With DFT-HSE06, we obtain for an In_Cd center in CsRb3Cd2Sn2 in Pm (doped with 12.5% indium) a calculated largest energy gap near the Fermi level of 0.330 eV and a calculated energy gap between occupied and unoccupied states of 0.000 eV.

With DFT-HSE06, we obtain for a Sn_Zr center in ZrGe2O6 in C2/c (1/4 substitution) a calculated largest energy gap near the Fermi level of 5.416 eV and a calculated energy gap between occupied and unoccupied states of 5.416 eV.

With DFT-HSE06, we obtain for a Sb_Zn center in chalcopyrite ZnSiAs2 (1/16 substitution) a calculated largest energy gap near the Fermi level of 0.447 eV and a calculated energy gap between occupied and unoccupied states of 0.000 eV. In the lab, undoped ZnSiAs2 (chalcopyrite, I-42d) shows a band gap of 1.74 eV (300 K).

With DD-PBE0, we obtain for a Va_Cs^0 center in Cs2KMoF6 in Fm-3m (periodic cell with 30 atoms) a calculated largest energy gap near the Fermi level of 3.907 eV, a calculated energy gap between occupied and unoccupied states of 0.000 eV, a total magnetic moment per cell of 8 μ_B and a highest spin magnetic moment among all atomic sites of 2.023 μ_B.

With evGW0@r2SCAN, we obtain for an As_Bi center in BiInS3 in Pnma (1/8 substitution) a calculated largest energy gap near the Fermi level of 2.327 eV and a calculated energy gap between occupied and unoccupied states of 2.327 eV. As measured, BiInS3 (Pnma) has a band gap of 1.3 eV (film, 500 nm, optical absorption).

With N12-SX, we obtain for a Va_Se^0 center (site 3 of 6) in Rb2ZnP2Se6 in P-1 (periodic cell with 44 atoms) a calculated largest energy gap near the Fermi level of 2.600 eV and a calculated energy gap between occupied and unoccupied states of 2.600 eV.

Calculations on a Mg_Sc center (site 2 of 2) in YSc2GaN4 in Pm (1/8 substitution) with DFT-HSE06 (remark: doubtful: the moment doesn't fit the electron count, so bands are partly filled on this k-mesh) yield a calculated largest energy gap near the Fermi level of 2.266 eV, a calculated energy gap between occupied and unoccupied states of 0.000 eV, a total magnetic moment per cell of 0.750 μ_B and a highest spin magnetic moment among all atomic sites of 0.205 μ_B.

With GW (G₀W₀@HSE06), we obtain for RbScHgF6 in P312 a calculated largest energy gap near the Fermi level of 7.626 eV and a calculated energy gap between occupied and unoccupied states of 7.626 eV.

With DFT-HSE06, we obtain for NaBiTi2O6 in P4mm a calculated largest energy gap near the Fermi level of 3.761 eV and a calculated energy gap between occupied and unoccupied states of 3.761 eV. When Bi0.5Na0.5TiO3 (rhombohedral perovskite, R3c) is measured, the band gap is 3.07 eV (powder, UV-vis absorption).

Calculations on Sb substituting for Hf in HfV2O7 in Pa-3 (1 in 4) with DFT-HSE06 (remark: doubtful: a hybrid seldom loses a moment, so this one has probably kept a false state from its start) yield a calculated largest energy gap near the Fermi level of 3.673 eV, a calculated energy gap between occupied and unoccupied states of 0.000 eV, a total magnetic moment per cell of 0.000 μ_B and a highest spin magnetic moment among all atomic sites of 0.000 μ_B.

With DFT-HSE06, we obtain for CaGa4O7 in C2/c a calculated largest energy gap near the Fermi level of 4.452 eV and a calculated energy gap between occupied and unoccupied states of 4.452 eV.

With DFT-HSE06, we obtain for Pb2SnSe3 in P2/m a calculated largest energy gap near the Fermi level of 0.300 eV and a calculated energy gap between occupied and unoccupied states of 0.300 eV. In experiments on Pb2SnSe3 (alloy, Fm-3m), the band gap is 0.1 eV (film, doped, 2 K, infrared Landau-level magneto-spectroscopy).

Calculations on a Se_O center in β-cristobalite SiO2 in I-42d (1/16 substitution) with HLE17 yield a calculated largest energy gap near the Fermi level of 5.000 eV and a calculated energy gap between occupied and unoccupied states of 5.000 eV. As measured, undoped SiO2 (hexagonal, P3121) has a band gap of 8.9 eV (direct).

With DFT-HSE06, we obtain for a Tl_Si center in pyrite-type SiN2 (1/16 substitution) a calculated largest energy gap near the Fermi level of 5.432 eV and a calculated energy gap between occupied and unoccupied states of 0.000 eV.

With PBE0, we obtain for Sc2ZnSnN4 in Pm a calculated largest energy gap near the Fermi level of 2.707 eV and a calculated energy gap between occupied and unoccupied states of 2.707 eV.

Calculations on a Nb_Hf center in a sheet of HfS2 (1/16 substitution) with HISS (remark: doubtful) yield a calculated largest energy gap near the Fermi level of 1.536 eV and a calculated energy gap between occupied and unoccupied states of 1.536 eV.

Calculations on KTe3O6F in R-3 with RS-DDH yield a calculated largest energy gap near the Fermi level of 5.276 eV and a calculated energy gap between occupied and unoccupied states of 5.276 eV.

Calculations on a neutral O vacancy in CaGd2O4 in Fd-3m (28-atom cell) with DFT-HSE06 yield a calculated largest energy gap near the Fermi level of 3.295 eV, a calculated energy gap between occupied and unoccupied states of 1.250 eV, a total magnetic moment per cell of 56 μ_B and a highest spin magnetic moment among all atomic sites of 6.931 μ_B.

With M08-HX, we obtain for a neutral Cl interstitial in Ca2NiTe4O10Cl2 in P-1 (38-atom cell) (remark: doubtful) a calculated largest energy gap near the Fermi level of 4.397 eV.

With DFT-PBEsol, we obtain for a Li_i^0 center in GeSi11 in C222 (periodic cell with 24 atoms) a calculated largest energy gap near the Fermi level of 0.413 eV and a calculated energy gap between occupied and unoccupied states of 0.000 eV.

Calculations on RbNa2Bi in Pmmn with r2SCAN+D3(BJ) (remark: doubtful: it relaxed to a cell whose proportions differ from the given one's by over 8%) yield a calculated largest energy gap near the Fermi level of 0.345 eV and a calculated energy gap between occupied and unoccupied states of 0.345 eV.

Calculations on a Ge_N center (site 2 of 2) in CaSiN2 in Pna21 (1/16 substitution) with r2SCAN+D3(BJ)-ATM yield a calculated largest energy gap near the Fermi level of 1.438 eV and a calculated energy gap between occupied and unoccupied states of 0.881 eV. When undoped CaSiN2 (Pbca) is measured, the optical gap is 4.5 eV (at an unstated temperature, by diffuse reflectance).

Calculations on a neutral Ba vacancy (site 2 of 2) in Ba3HfTi2O9 in P-3m1 (30-atom cell) with DD-RSH-CAM yield a calculated largest energy gap near the Fermi level of 1.722 eV, a calculated energy gap between occupied and unoccupied states of 0.000 eV, a total magnetic moment per cell of 2 μ_B and a highest spin magnetic moment among all atomic sites of 0.697 μ_B.

With r2SCAN+D3(BJ), we obtain for an In_Sn center (site 3 of 3) in TiSn3S6Se2 in P3m1 (1/12 substitution) (remark: doubtful: the moment doesn't fit the electron count, so bands are partly filled on this k-mesh) a calculated largest energy gap near the Fermi level of 0.312 eV and a calculated energy gap between occupied and unoccupied states of 0.000 eV.

With DFT-r2SCAN, we obtain for an In_Al^0 center (site 3 of 6) in InAl6P4As3 in R3m (periodic cell with 42 atoms) a calculated largest energy gap near the Fermi level of 1.575 eV and a calculated energy gap between occupied and unoccupied states of 1.575 eV.

With DFT-PBEsol, we obtain for a Mo_Mg center in double perovskite MgLa2GeO6 (1/4 substitution) a calculated largest energy gap near the Fermi level of 2.721 eV and a calculated energy gap between occupied and unoccupied states of 0.478 eV.

With DFT-HSE06, we obtain for ZrSn3Se8 in P-1 a calculated largest energy gap near the Fermi level of 0.370 eV and a calculated energy gap between occupied and unoccupied states of 0.370 eV.

With DD-RSH-CAM, we obtain for a P_O center (4-fold site) in SrAuO2 in C2/m (1/12 substitution) a calculated largest energy gap near the Fermi level of 1.842 eV, a calculated energy gap between occupied and unoccupied states of 1.842 eV, a total magnetic moment per cell of 1 μ_B and a highest spin magnetic moment among all atomic sites of 0.398 μ_B.

With DFT-HSE06, we obtain for La2TaNbO8 in C2 a calculated largest energy gap near the Fermi level of 5.256 eV and a calculated energy gap between occupied and unoccupied states of 5.256 eV.

Calculations on an In_Ga center (site 3 of 4) in Ga6PSb5 in Pmm2 (1/24 substitution) with DFT-HSE06 yield a calculated largest energy gap near the Fermi level of 0.552 eV and a calculated energy gap between occupied and unoccupied states of 0.552 eV.

With DFT-HSE06, we obtain for an In_Cu center in β-CuCNS in P63mc (1/18 substitution) a calculated largest energy gap near the Fermi level of 3.378 eV and a calculated energy gap between occupied and unoccupied states of 3.378 eV. Measurements on undoped CuCNS (P63mc) find a band gap of 3.6 eV.

With DFT (LDA), we obtain for ferroelectric LiTaO3 in R3c a calculated largest energy gap near the Fermi level of 3.757 eV and a calculated energy gap between occupied and unoccupied states of 3.757 eV. As measured, it has a band gap of 4.8 eV (powder, UV-vis diffuse reflectance).